ordered Cd0.5Zn0.5S (R3m)
functional: PBEsol+D3
average volume per atom: 21.6 Å³ per atom

HfZr2O6 (P-3m1)
functional: HSEsol
computed smallest valence-to-conduction band gap at the same k-point: 5.194 eV

PbWSe4 (P2/m)
functional: rev-vdW-DF2
DOS near EF (about ±0.2 eV): 0.365 states/eV per atom

zincite (ZnO), -1.5% uniaxial strain along [11-20]
functional: PBE+D3
average volume per atom: 12.2 Å³ per atom
experiment: unstrained ZnO (P63mc): volume = 11.90 Å³/atom (298 K, diffraction)